Calculated properties

| formula | symmetry | functional | remark | result | measured |
|---|---|---|---|---|---|
| TlLaSi2O6 | C2/c | r²SCAN | - | theoretical minimum direct energy gap 4.65 eV | - |
| Cu$_{3}$PSe$_{3}$S | Pmn2$_{1}$, no. 31 | r²SCAN | - | theoretical minimum direct energy gap 0.64 eV | - |
| YbMgHf$_{2}$S$_{6}$ | C2/m, no. 12 | HSE | - | theoretical minimum direct energy gap 1.27 eV; theoretical band gap including spin-orbit coupling 0.69 eV | - |
| Be$_{6}$BN$_{4}$ | R3m, no. 160 | HSE | - | theoretical minimum direct energy gap 1.99 eV | - |
| Ag$_{2}$BeSiSe$_{2}$S$_{2}$ | Pc, no. 7 | r²SCAN+rVV10 | - | theoretical minimum direct energy gap 2.34 eV | - |
| reidite (ZrSiO$_{4}$) | I4$_{1}$/a, no. 88 | HSE | - | theoretical minimum direct energy gap 6.08 eV | - |
| Mg2P2Se6 | R-3 | HSEsol | - | theoretical minimum direct energy gap 2.99 eV; theoretical band gap including spin-orbit coupling 2.98 eV; crystallographic density D$_{x}$ 4.00 g/cm3; E$_{hull}$ (compound itself excluded from the hull) -95 meV/atom | - |
| ZnIn2Te4 | I-4 | HSE | - | theoretical minimum direct energy gap 1.73 eV; theoretical band gap including spin-orbit coupling 1.42 eV | smallest direct gap = 1.87 eV (reflectivity), band gap = 1.4 eV (indirect, photoconductivity) |
| YCuS2 | Pnma | HSE | - | theoretical minimum direct energy gap 2.74 eV; theoretical band gap including spin-orbit coupling 2.66 eV | - |
| CsTaSiS5 | P-1 | HSEsol | - | theoretical minimum direct energy gap 1.63 eV; theoretical band gap including spin-orbit coupling 1.63 eV; crystallographic density D$_{x}$ 4.01 g/cm3; E$_{hull}$ (compound itself excluded from the hull) 9 meV/atom | - |
| Sn$_{2}$Ta$_{2}$O$_{7}$ | P4$_{1}$2$_{1}$2, no. 92 | r²SCAN | - | theoretical minimum direct energy gap 1.94 eV | - |
| chalcopyrite CuAlTe$_{2}$ | - | HSE | - | theoretical minimum direct energy gap 2.27 eV | band gap = 2.06 eV (chalcopyrite, 300 K) |
| Sr$_{2}$Ce$_{2}$O$_{5}$ | Cmcm, no. 63 | HSE | - | theoretical minimum direct energy gap 2.20 eV; theoretical band gap including spin-orbit coupling 2.05 eV | - |
| NaSnP | R-3m | HSE | - | theoretical minimum direct energy gap 0.66 eV | - |
| Cs2InIrTe2Se2 | R-3m | r²SCAN | - | theoretical minimum direct energy gap 0.95 eV; theoretical band gap including spin-orbit coupling 0.56 eV | - |
| K2Sr2NiAs2S2 | Cmcm | HSE | - | theoretical minimum direct energy gap 1.68 eV; theoretical band gap including spin-orbit coupling 1.67 eV | - |
| Ba$_{2}$SrVO$_{4}$N | P2$_{1}$/c, no. 14 | HSE | - | theoretical minimum direct energy gap 3.98 eV | - |
| CsNaLiGaAs2 | Pbcm | r²SCAN | - | theoretical minimum direct energy gap 1.36 eV; theoretical band gap including spin-orbit coupling 1.31 eV | - |
| TiB$_{4}$O$_{2}$N$_{4}$ | P$\bar{1}$, no. 2 | HSE | - | theoretical minimum direct energy gap 2.00 eV | - |
| GaTi$_{2}$VO$_{8}$ | P2/c, no. 13 | HSE | - | theoretical minimum direct energy gap 3.35 eV; theoretical band gap including spin-orbit coupling 3.24 eV | - |
| Na$_{3}$Mg$_{4}$Au$_{3}$Sb$_{2}$O$_{12}$ | C2/m, no. 12 | HSE | - | theoretical minimum direct energy gap 2.04 eV | - |
| wurtsalt ZnZrN$_{2}$ | - | HSE | - | theoretical minimum direct energy gap 3.94 eV; theoretical band gap including spin-orbit coupling 3.19 eV | - |
| CsSmS$_{2}$ | P6$_{3}$/mmc, no. 194 | HSE | 4f levels left out | theoretical minimum direct energy gap 3.62 eV; theoretical band gap including spin-orbit coupling 3.04 eV | - |
| TeO$_{3}$ | R$\bar{3}$c, no. 167 | HSE | - | theoretical minimum direct energy gap 3.11 eV; theoretical band gap including spin-orbit coupling 3.08 eV | band gap = 3.25 eV (VF3-type rhombohedral (phase I, beta-TeO3), powder) |
| IrOsSbTeSeS | Pc, no. 7 | HSE | - | theoretical minimum direct energy gap 1.39 eV; theoretical band gap including spin-orbit coupling 0.75 eV | - |
| Sn$_{2}$GeO$_{6}$ | Pbcn, no. 60 | HSE | - | theoretical minimum direct energy gap 3.41 eV; theoretical band gap including spin-orbit coupling 3.39 eV | - |
| Zn$_{4}$Ta$_{2}$O$_{9}$ | P$\bar{3}$c1, no. 165 | HSE | - | theoretical minimum direct energy gap 4.87 eV | - |
| Al$_{4}$Sb$_{2}$Te$_{2}$Se | Cmc2$_{1}$, no. 36 | HSE | - | theoretical minimum direct energy gap 2.53 eV; theoretical band gap including spin-orbit coupling 2.22 eV | - |
| CdInAlGeP$_{4}$ | I$\bar{4}$, no. 82 | HSE | - | theoretical minimum direct energy gap 2.21 eV; theoretical band gap including spin-orbit coupling 2.20 eV; crystallographic density D$_{x}$ 4.13 g/cm3; E$_{hull}$ (compound itself excluded from the hull) 2 meV/atom | - |
| Cd$_{2}$ZnGaSbTe$_{3}$ | Pmn2$_{1}$, no. 31 | HSE | - | theoretical minimum direct energy gap 1.34 eV; theoretical band gap including spin-orbit coupling 1.12 eV | - |
| Ca$_{3}$Cd(O$_{2}$)$_{4}$ | R$\bar{3}$, no. 148 | HSE | - | theoretical minimum direct energy gap 4.98 eV; theoretical band gap including spin-orbit coupling 4.81 eV; crystallographic density D$_{x}$ 3.82 g/cm3; E$_{hull}$ (compound itself excluded from the hull) 91 meV/atom | - |
| Mg$_{2}$HfSn$_{2}$Se$_{8}$ | C2/m, no. 12 | HSE | - | theoretical minimum direct energy gap 0.72 eV | - |